First-principles data

Formula, Symmetry, System, Theory, Remark, Result, observed
Ag3Au, "Pm-3m, cubic", in the Ag3In lattice, DFT-PBE, without LO-TO splitting, highest phonon wavenumber at q = 0 (without LO–TO splitting) 126 cm⁻¹, -
Cd4SSeTe2, "Pm, monoclinic", -, GLLB-SC, -, me* 0.09 m_e, -
La2RuAlO6, I4/m, -, DFT-PBE, -, calculated band gap Eg 0.00 eV, -
MgZnO2, "P3m1, trigonal", "P3m1-ordered, unlike-pair fraction 50%", MACE-MPA-0 (machine-learned potential), -, volume per atom 12.3 Å³ per atom, -
FeCo2NiGe8, "P4/mmm, tetragonal", at p = 4 GPa, DFT-PBEsol, -, volume per atom 14.3 Å³ per atom, -
Sc3Ga2AlN6, Cm, -0.8% biaxial strain in the (100) plane, DFT-PBE, -, a-axis lattice constant 11.83 Å; b lattice parameter 3.348 Å; cell length c 7.761 Å; calculated density 4.220 g/cm3; nearest-neighbor distance averaged over all atoms 1.980 Å; minimum distance from Sc to its nearest neighbors 2.046 Å, -
TiRuO3, "R3c, rhombohedral", -, DFT-PBEsol, -, me* 0.82 m_e, -
In2MnSnTe4, I-42m, +0.8% biaxial strain in the (001) plane, DFT-PBEsol, -, maximum site-projected spin moment 4.037 μ_B; strain energy Es 0.466 meV per atom; average in-plane stress (tensile positive) 0.357 GPa, -
Sc5InN6, "C2/m, monoclinic", "biaxial ε∥ = -0.5%, (001) plane", DFT-PBE, -, strain energy Es 0.798 meV per atom; average in-plane stress (tensile positive) -2.003 GPa, -
WVSeTe3, P3m1, -, rev-vdW-DF2, doubtful, density of electronic states g(E) within roughly 0.2 eV on either side of the Fermi level 0.283 states/eV per atom; spin polarization around the Fermi energy -13.15 %, -
HfTiIr2Si4, "Pm, monoclinic", at p = 1.5 GPa, RPBE, -, density of electronic states g(E) within roughly 0.2 eV on either side of the Fermi level 0.536 states/eV per atom, -
TiNbSi2, "R-3m, rhombohedral", -, PET-MAD-S 1.6 (machine-learned potential), -, incompressibility 133 GPa, -
CdSb-type ZnSb, -, +2% uniaxial deformation along [100], DFT-r2SCAN, -, maximum first-shell Zn–neighbour separation r_max 2.909 Å; average lateral strain -0.490 %, -
SnGeO4, "I41md, tetragonal", "biaxial ε∥ = +1.5%, (001) plane", DFT-PBEsol, doubtful, one-third of the trace of the high-frequency dielectric tensor 4.692; orientationally averaged refractive index in the long-wavelength limit 2.166, -
SnSiO4, "Cmmm, orthorhombic", "biaxial ε∥ = -1%, (010) plane", SevenNet-l3i5 (machine-learned potential), -, volume per atom 10.0 Å³ per atom, -
Mg2CuZnO4, "P4/mmm, tetragonal", -, DFT-r2SCAN, -, calculated density 5.353 g/cm3; nearest-neighbor distance averaged over all atoms 2.102 Å; a-axis lattice constant 4.221 Å; cell length c 4.205 Å; Cu-site bond length averaged over the 6 nearest neighbours 2.108 Å, -
SnScSbS4, "I-4m2, tetragonal", -, DFT-PBEsol, -, E_form -0.83 eV atom⁻¹, -
Y2In2AlN5, "Imm2, orthorhombic", at p = 3 GPa, DFT-PBE, doubtful, hole eff. mass (directional harmonic avg.) 0.561 m_e, -
27R-SiC, -, -2.4% uniaxial deformation along [1-100], PET-OMat-S (machine-learned potential), -, strain energy Es 8.742 meV per atom; axial stress under uniaxial loading (tensile positive) -11.20 GPa, -
In2Ga4ScAlSe12, "P1, triclinic", "(010) plane strained biaxially by +1.5%, remaining dimensions unchanged", PBEsol0, doubtful: it includes the strain energy of another functional's geometry, strain energy Es 7.148 meV per atom, -
Cd3Cu5O8, "Imm2, orthorhombic", -, DFT (LDA), -, density of electronic states g(E) within roughly 0.4 eV on either side of the Fermi level 0.391 states/eV per atom; maximum site-projected spin moment 0.001 μ_B, -
wurtzite MgSe, -, -, PET-OMAD-S (machine-learned potential), -, incompressibility 49 GPa, "MgSe (Fm-3m): bulk modulus 62.8 GPa (powder, energy-dispersive X-ray diffraction under pressure)"
Mn5Cu3, "I4/mmm, tetragonal", -, rSCAN, not the ground state, calculated band gap Eg 0.00 eV, -
Cd2STe, P3m1, P3m1 order with 12% unlike pairs, PET-MAD-S 1.6 (machine-learned potential), -, E_form -0.66 eV atom⁻¹, -